At the r2SCAN level, K2Cu3US5 (space group Cmcm) shows a volume of 22.0 Å³ per atom. Experiment gives it a volume of 21.63 Å³/atom (153 K, diffraction).
At the r2SCAN level, trigonal Nb10Si7 (space group #162) shows an interband ε2 (3 eV) of 16 and an interband ε2 (5 eV) of 12.
At the r2SCAN level, orthorhombic TiZr5 (space group #38) shows an absorption of a small sphere in water (400 to 700 nm) of 12 μm²/μm³ and an absorption of a small sphere in water (700 to 1350 nm) of 3.6 μm²/μm³.
At the r2SCAN+rVV10 level, monoclinic fluorosulfuryl azide (N3SO2F) (space group #9) shows an electrons per atom (filled shells, F 2p) of 5.4 and a band centre from the valence band top (filled shells, F 2p) of -5.00 eV.
According to r2SCAN, tetragonal AgCu5BaP2 (space group #123) has a resistivity times mean free path along worst axis of 27.0 ×10⁻¹⁶ Ω m².
At the r2SCAN+rVV10 level, InSbSe4 (space group P2/m) shows a reflectance (450 nm) of 31 %, a reflectance (550 nm) of 28 %, a reflectance (633 nm) of 27 % and a reflectance (650 nm) of 27 %.
According to r2SCAN+rVV10, the Mössbauer hyperfine parameters of 121Sb in tetragonal BiSbOSe2 (space group #129) has an isomer shift against InSb (Sb) of -5.70 mm/s, a quadrupole coupling (Sb) of 4.94 mm/s, a field gradient Vzz (Sb) of -11.3 ×10²¹ V/m² and a field gradient's asymmetry (Sb) of 0.00.
At the r2SCAN level, the Mössbauer hyperfine parameters of 121Sb in orthorhombic Pd8La2Sb (space group #38) shows an isomer shift against InSb (Sb) of 2.04 mm/s, a quadrupole coupling (Sb) of -2.48 mm/s, a field gradient Vzz (Sb) of 5.65 ×10²¹ V/m² and a field gradient's asymmetry (Sb) of 0.72.
At the r2SCAN level, monoclinic Ag3Sr6N (space group #14) shows a resistivity times mean free path along worst axis of 81.0 ×10⁻¹⁶ Ω m².
According to r2SCAN, orthorhombic V2NbRbO8 (space group #62) has a mean electron mass of 2.60 electron masses.
According to r2SCAN, monoclinic Pt5BaSi12 (space group #12) has a mean Bader basin volume (Ba) of 23.1 Å³, a mean Bader basin volume (Pt) of 23.5 Å³ and a mean Bader basin volume (Si) of 13.8 Å³.
At the r2SCAN level, tetragonal Al4GaPd3Ca2 (space group #115) shows a colour CIELAB (L*) of 87, a colour CIELAB (a*) of -3, a colour CIELAB (b*) of 6 and a colour CIELAB (C*) of 7.
According to r2SCAN+rVV10, monoclinic InYTe2 (space group #12) has a gap slope with pressure of -182 meV/GPa, a computed gap slope with log volume of 4.96 eV, a computed least direct gap slope with log volume of 4.96 eV and a hydrostatic bulk modulus of 27.2 GPa.
At the r2SCAN level, orthorhombic AuCa2Si3 (space group #69) shows an interband ε2 (3 eV) of 14 and an interband ε2 (5 eV) of 6.5.
According to r2SCAN, tetragonal FeMo2Ta3 (space group #123) has a reflectance (450 nm) of 53 %, a reflectance (550 nm) of 57 %, a reflectance (633 nm) of 55 % and a reflectance (650 nm) of 55 %.
At the r2SCAN level, Y2Pt2Bi (space group P4/mbm) shows an electrons per atom (filled shells, Bi 6p) of 3.4 and a band centre from the Fermi level (filled shells, Bi 6p) of -3.14 eV.
At the r2SCAN level, V3MnFe (space group C2/m) shows a volume of 12.2 Å³ per atom.
At the r2SCAN level, Sm2MnGa6 (space group Fm-3m) shows an absorption of a small sphere in water (400 to 700 nm) of 11 μm²/μm³ and an absorption of a small sphere in water (700 to 1350 nm) of 5.0 μm²/μm³.
At the r2SCAN+rVV10 level, orthorhombic strontium zirconium selenide (SrZrSe3) (space group #62) shows an electron mass (along b) of 0.30 m_e, an electron mass (along a) of 0.84 m_e and an electron mass (along c) of 1.5 m_e.
According to r2SCAN, orthorhombic yttrium fluoride (space group #62) has a gap slope with pressure of 49.7 meV/GPa, a computed gap slope with log volume of -5.77 eV, a computed least direct gap slope with log volume of -5.77 eV and a hydrostatic bulk modulus of 116 GPa.
According to r2SCAN, FeNi6Ag (space group P4/mmm) has an energy of formation of 0.07 eV per atom.
At the r2SCAN level, orthorhombic In2Au4Pd (space group #65) shows a shear modulus of 24.9 GPa, a Young's modulus of 69.8 GPa, a Poisson ratio of 0.40, a density of 13.8 g/cm³, a hydrostatic bulk modulus of 117 GPa and a universal anisotropy index of 0.43.
According to r2SCAN, the Mössbauer hyperfine parameters of 99Ru in tetragonal RuMn3Hf4 (space group #123) has an isomer shift against Ru metal (Ru) of -0.05 mm/s, a quadrupole coupling (Ru) of -0.12 mm/s, a field gradient Vzz (Ru) of -1.52 ×10²¹ V/m² and a field gradient's asymmetry (Ru) of 0.00.
At the r2SCAN+U level, triclinic CrMgSF5 (space group #2) shows a shear modulus of 33.8 GPa, a Young's modulus of 83.5 GPa, a Poisson ratio of 0.24, a density of 3.11 g/cm³, a hydrostatic bulk modulus of 50.9 GPa and a universal anisotropy index of 0.84.